Calculated properties

Compound & Space group & Theory & Remark & Result & experiment \\
\hline
HfSnCl6 & #163 & r2SCAN+rVV10 & - & Hf 5d electron count per atom (filled states) 2.4; Sn 5s electron count per atom (filled states) 2.0; normalized first moment of the occupied Sn 5s projected density of states about the VBM -4.23 eV; Sn 5p electron count per atom (filled states) 1.3; Cl 3p electron count per atom (filled states) 5.4; normalized first moment of the occupied Cl 3p projected density of states about the VBM -2.59 eV & - \\
Dy2Cr2C3 & #12 & r²SCAN & - & mean Bader atomic volume of dysprosium 15.7 Å^3; mean Bader atomic volume of chromium 10.7 Å^3; mean Bader atomic volume of carbon 13.7 Å^3 & - \\
Y2RuIr3Ga4 & #115 & r²SCAN & - & total DOS at the Fermi energy calculated with SOC 0.46 per eV per atom & - \\
Co2TiGa & Fm-3m & r²SCAN & - & volume-normalized absorption cross section of a small nanosphere in water (400–700 nm) 8.0 μm²/μm³; volume-normalized absorption cross section of a small nanosphere in water (700–1350 nm) 4.4 μm²/μm³ & - \\
Ta2Ru5SiB2 & #127 & r²SCAN & - & B 2p electron count per atom (filled states) 2.4; barycentre of the filled part of the B 2p band referenced to the Fermi energy -4.78 eV & - \\
CoPdO4 & #44 & HSE & - & max. abs. magnetic moment per Co atom (within atomic spheres) 2.98 Bohr magnetons; max. abs. magnetic moment per O atom (within atomic spheres) 0.26 Bohr magnetons; max. abs. magnetic moment per Pd atom (within atomic spheres) 0.20 Bohr magnetons & - \\
Ba3MgTiWO9 & #186 & r²SCAN & - & valence-band separation E_v1 − E_v2 0.00 eV & - \\
BiPtSbO6 & #163 & r²SCAN & - & valence-band separation E_v1 − E_v2 0.23 eV & - \\
MgMn2O4 & #74 & r2SCAN+U shifted to the HSE06 gap & - & a-axis refractive index at 589 nm 2.71; index of refraction for b-polarized light (589 nm) 3.04; refractive index at 589 nm for light polarized along c 2.57 & - \\
C14H9O10S2Yb & P-1 & r2SCAN+rVV10 & - & m*_h,b 2.9 m_0 & - \\
AcRuOsSi2 & I-4m2 & r²SCAN & - & mean Bader atomic volume of actinium 23.3 Å^3; mean Bader atomic volume of ruthenium 19.4 Å^3; mean Bader atomic volume of osmium 22.8 Å^3; mean Bader atomic volume of silicon 14.8 Å^3 & - \\
PdIr5S8 & #216 & r²SCAN & - & cell volume per atom 17.2 Å3/atom & - \\
C20H25NO4 & P1 & r2SCAN+rVV10 & - & mean Bader effective charge Q_B of C 0.25 e; mean Bader effective charge Q_B of H 0.04 e; mean Bader effective charge Q_B of O -1.19 e; mean Bader effective charge Q_B of N -1.20 e & - \\
C5H8N6O & P21/c & r2SCAN+rVV10 & - & shortest H–N bond length 1.01 Å; shortest C–N bond length 1.16 Å; shortest C–O bond length 1.26 Å; d_NN(C–C) 1.39 Å & - \\
Ba2Au4InSi3 & #115 & r²SCAN & metallic, and in good metals electrons carry most of the heat & B/G ratio 2.51; P-wave velocity V_P 3.63 km/s; v_t 1.85 km/s; mean sound velocity v_m 2.07 km/s; Debye temperature 219 K; minimum phonon thermal conductivity 0.51 W/mK & - \\
MnO(SO4) & #62 & r2SCAN+U & - & EFG tensor eigenvalue V_zz for Mn -17.9 ×10²¹ V/m²; electric field gradient asymmetry η at the manganese nucleus 0.03; unsigned quadrupole coupling constant (QCC) of Mn 143 MHz; highest Mn NQR frequency 42.8 MHz; EFG tensor eigenvalue V_zz for S 1.32 ×10²¹ V/m²; electric field gradient asymmetry η at the sulfur nucleus 0.57 & - \\
LaAtBr2 & #11 & r2SCAN + spin-orbit coupling & - & bandgap (r2SCAN, SOC included) 2.03 eV & - \\
NpAsP & #129 & r²SCAN & - & EFG tensor eigenvalue V_zz for As -26.6 ×10²¹ V/m²; electric field gradient asymmetry η at the arsenic nucleus 0.00; unsigned quadrupole coupling constant (QCC) of As 200 MHz; highest As NQR frequency 100 MHz; EFG tensor eigenvalue V_zz for P 2.92 ×10²¹ V/m²; electric field gradient asymmetry η at the phosphorus nucleus 0.00 & - \\
Y4PdPt5 & #12 & r²SCAN & - & real part of the dielectric function at 633 nm 2.0; imaginary part of the dielectric constant at a wavelength of 633 nm 17 & - \\
RbZn(HSeO3)2Cl & #13 & r²SCAN & - & cell volume per atom 15.9 Å3/atom & volume 15.89 Å³/atom (293 K, diffraction) \\
LiV2Se4 & #12 & r²SCAN & - & Fermi-level density of states 0.41 per eV per atom & - \\
Sc2BiTe & #160 & r2SCAN+rVV10 & - & ρλ figure of merit along the worst transport axis 65.2 ×10⁻¹⁶ Ω m²; current spin polarization -14 % & - \\
Ta2WS6 & #12 & r2SCAN+rVV10 & - & ρλ figure of merit along the worst transport axis 135 ×10⁻¹⁶ Ω m² & - \\
K2NiSb2 & #63 & r2SCAN+rVV10 & - & electron band mass 0.20 m_0 & - \\